First-principles data

- hexagonal Cu3As (tricopper arsenide) (P6322): MACE-MPA-0 (machine-learned potential) cell volume per atom 15.3 Å^3/atom [measured: Cu3As (P-3c1): volume = 13.48 Å³/atom (diffraction)]
- orthorhombic Ra2Be4AsP3 (Amm2): DFT (PBEsol) cell volume per atom 18.7 Å^3/atom
- orthorhombic Ba2MgSe3 (Immm): LAK cell volume per atom 32.3 Å^3/atom
- trigonal YAgSe2 (P3m1): DFT (PBEsol) cell volume per atom 25.2 Å^3/atom
- monoclinic GaAl3N2P2 (Pm), +1.5% uniaxial strain along [001]: DFT (LDA) cell volume per atom 14.7 Å^3/atom
- monoclinic Bi2Se2IBr (Pm): r²SCAN+D3(BJ) cell volume per atom 34.0 Å^3/atom
- orthorhombic NaIn2Br3 (Immm): DFT (r2SCAN) cell volume per atom 32.9 Å^3/atom
- Y4RuNi (I422): BLYP cell volume per atom 25.1 Å^3/atom
- zinc blende Si0.5Ge0.5, +1.5% biaxial strain in the (111) plane: DFT (LDA) cell volume per atom 21.7 Å^3/atom
- SrCaNCl (P-6m2): PET-MAD-S 1.6 (machine-learned potential) cell volume per atom 21.1 Å^3/atom
- orthorhombic Ag2HgSiTe4 (Pmn21): DFT (r2SCAN) cell volume per atom 31.6 Å^3/atom
- tetragonal RhCu4 (I4/m): hybrid DFT (HSE06) cell volume per atom 12.4 Å^3/atom